Calculated properties

crystal; space group; case; lab value; method; remark; highest Γ-point phonon frequency [cm^-1]
tetragonal CdCuOS; P4/nmm, no. 129; +1.5% biaxial strain in the (100) plane; -; HSE03; without LO-TO splitting; 632
tetragonal KN3; -; -3% uniaxial strain along [100]; unstrained KN3 (I4/mcm): highest zone-centre phonon 2030 cm⁻¹ (powder, IR spectroscopy); r2SCAN; without LO-TO splitting; 2113
monoclinic KMgCuSe2; P2/c, no. 13; at 2 GPa; -; r2SCAN; without LO-TO splitting; 367
trigonal Ge2Bi2S5; P-3m1, no. 164; -; -; LDA; without LO-TO splitting; 276
rhombohedral RuPt2Al4; R-3m, no. 166; -; -; r2SCAN; without LO-TO splitting; 362
rhombohedral ordered In0.8Ga0.2As0.2Sb0.8; R3m, no. 160; at 6 GPa; -; PBEsol; without LO-TO splitting; 234
trigonal In3Ga3S3Te2Se; P31m, no. 157; -; -; LDA; without LO-TO splitting; 284
rhombohedral ordered In0.5Ga0.5N; R3m, no. 160; -; -; PBEsol; without LO-TO splitting; 682
cubic Be3CdTe4; P-43m, no. 215; on the lattice of Be3ZnTe4; -; HSE06; without LO-TO splitting; 512
3R-MoSe2; -; -; MoSe2 (2H, P63/mmc): highest zone-centre phonon 353 cm⁻¹ (few layers, film, 2 layers, 300 K, confocal Raman); rev-vdW-DF2; without LO-TO splitting; 341
rhombohedral ZnSiN2; R3m, no. 160; -; -; rev-vdW-DF2; without LO-TO splitting; 982
monoclinic Pb2HgSn3Se6; C2/m, no. 12; -; -; PET-MAD-S 1.6 (machine-learned potential); without LO-TO splitting; 195